Computed values

[B3LYP] CdAs2 [I4122], -0.8% biaxial strain in the (001) plane: calculated bandgap energy = 1.29 eV [experiment: unstrained CdAs2 (tetragonal, I4122): band gap = 1.0 eV]
[mBJ] antiperovskite Sr3NSb [Pm-3m], at 1 GPa: calculated bandgap energy = 0.74 eV [experiment: Sr3NSb (Pm-3m) at ambient pressure: band gap = 1.15 eV (powder, diffuse reflectance)]
[HSE06@PBE] BNO4 [I-4]: calculated bandgap energy = 9.16 eV
[HSE06@PBE] SrGaGeH [P3m1]: calculated bandgap energy = 0.92 eV
[PBEsol] rock-salt NaCl [Fm-3m]: calculated bandgap energy = 5.00 eV [experiment: band gap = 8.97 eV]
[rev-vdW-DF2] cubic zirconium carbide, +0.75% biaxial strain in the (001) plane: calculated bandgap energy = 0.00 eV
[PBEsol] InAl2NAs2 [I-4m2], +2% biaxial strain in the (001) plane, other dimensions held: calculated bandgap energy = 0.00 eV
[PBE] ordered Sc0.5Ga0.5N [R-3m], on the lattice of ScInN2: calculated bandgap energy = 0.80 eV
[GW (G0W0@PBE)] calcium oxide, at 20 GPa: calculated bandgap energy = 5.82 eV [experiment: CaO (Fm-3m) at ambient pressure: band gap = 7.0 eV]
[PBEsol] In2GaAs3 [I-4m2], on the lattice of In2GaSb3: calculated bandgap energy = 0.00 eV
[PBEsol] chalcopyrite copper gallium diselenide [I-42d] (remark: doubtful: the gap is so narrow that the bands may be crossed or inverted): calculated bandgap energy = 0.14 eV [experiment: band gap = 1.7 eV (chalcopyrite, 298 K)]
[LDA] AlB2N2P [I-4m2], -2.4% biaxial strain in the (001) plane: calculated bandgap energy = 0.82 eV
[PBE] ScAg2 [I4/mmm], on the lattice of ScCu2: calculated bandgap energy = 0.00 eV
[PBE0] Sc2AlN3 [P-3m1], +1% biaxial strain in the (10-10) plane: calculated bandgap energy = 2.19 eV
[r2SCAN] antifluorite potassium telluride, -1% uniaxial strain along [001]: calculated bandgap energy = 2.59 eV
[SCAN] Cu3Au-type Pt3Sc: calculated bandgap energy = 0.00 eV
[r2SCAN] W2CSi [P-6m2]: calculated bandgap energy = 0.00 eV
[r2SCAN+rVV10] ordered ZnS0.5Se0.5 [P-4m2], -2% biaxial strain in the (001) plane: calculated bandgap energy = 2.16 eV
[PBE0@PBE] antifluorite rubidium sulfide [Fm-3m], +1.6% biaxial strain in the (001) plane: calculated bandgap energy = 3.68 eV
[HSE06@PBE] hexagonal Na3Sb [P63/mmc]: calculated bandgap energy = 1.02 eV [experiment: band gap = 1.1 eV (α)]
[GW (G0W0@PBEsol)] zinc-blende ZnO, at 10 GPa: calculated bandgap energy = 2.00 eV [experiment: ZnO (zinc blende, F-43m) at ambient pressure: band gap = 3.27 eV]
[optB88-vdW] fluorite CdF2 [Fm-3m], on the lattice of HgF2: calculated bandgap energy = 2.60 eV [experiment: unstrained CdF2 (Fm-3m): band gap = 8.0 eV (approximate value)]
[PW91] HfWNbC3 [P3m1]: calculated bandgap energy = 0.00 eV
[GW (G0W0@PBE)] w-boron nitride: calculated bandgap energy = 6.73 eV [experiment: BN (phase not stated): band gap = 6.0 eV (indirect)]
[r2SCAN] MoCu [P4/mmm]: calculated bandgap energy = 0.00 eV
[HSEsol] BeTe [F-43m], at 0.5 GPa: calculated bandgap energy = 2.53 eV [experiment: BeTe (F-43m) at ambient pressure: band gap = 2.8 eV]
[BLYP] Ti3Sb [P63/mmc]: calculated bandgap energy = 0.00 eV [experiment: Ti3Sb (phase not stated): band gap = 0 eV (a metal, no gap)]
[revPBE] B3 beryllium sulfide: calculated bandgap energy = 3.29 eV [experiment: band gap = 5.5 eV]
[PBEsol] AgHgS [Cmcm]: calculated bandgap energy = 0.00 eV
[optB88-vdW] YGa2 [P6/mmm]: calculated bandgap energy = 0.00 eV [experiment: band gap = 0 eV (C32, a metal, no gap)]
[rSCAN] TlSbTe2 [R-3m]: calculated bandgap energy = 0.29 eV
[HSE06] copper(I) phosphide [P63/mmc]: calculated bandgap energy = 0.00 eV